Compound, Symmetry, System, Theory, Remark, Result, experiment
tetragonal Zr2Al, I4/mcm, +1.6% (001) biaxial strain, PBEsol, -, lattice constant a 6.894 Å; lattice constant c 5.205 Å; density 5.622 g/cm³; mean distance to the nearest neighbour 2.818 Å; shortest distance from Zr to its first shell of neighbours 2.926 Å; longest distance from Zr to its first shell of neighbours 3.707 Å, "unstrained Zr2Al (I4/mcm): a = 6.854, c = 5.501 Å (powder, X-ray diffraction); unstrained Zr2Al (phase not stated): density = 5.654 g/cm³ (X-ray density)"
tetragonal YBi2O4Cl, P4/mmm, uniaxial strain ∥ [001]: +1.5%, HSE06@PBE, -, calculated smallest direct gap 2.915 eV, -
wurtzite AlSb, -, same cell size and shape as GaSb, PET-MAD-S 1.6+D3(BJ) (machine-learned potential), -, shear modulus (Hill average) 26.67 GPa; Young's modulus (Hill average) 69.38 GPa; elastic constant C11 97.01 GPa; elastic constant C12 44.12 GPa; elastic constant C13 31.37 GPa; elastic constant C33 114.3 GPa, "unstrained AlSb (F-43m): shear modulus = 33 GPa (polycrystal, 298 K), Young's modulus = 83 GPa (polycrystal, 298 K)"
Ba3Ti2SnO9, P4/mmm, +2.4% biaxial strain in the (100) plane, PBE, doubtful, hole mass (harmonic mean over directions) 1.307 m_e, -
orthorhombic ordered Hf0.5Ti0.5C, Cmmm, -, PBEsol, -, density of states within about 0.2 eV of the Fermi level 0.252 states/eV per atom; mean Fermi velocity 5.885 10⁵ m/s, -
monoclinic ordered InP0.5As0.5, Cm, -, PBEsol, -, shortest distance from As to its first shell of neighbours 2.609 Å; longest distance from As to its first shell of neighbours 2.635 Å, -
CdHgSe2, P-4m2, -, PBEsol, -, bulk modulus 52 GPa, -
rhombohedral ordered Ga0.2Al0.8Sb, R3m, -, LDA, -, energy of formation -0.2 eV/atom, -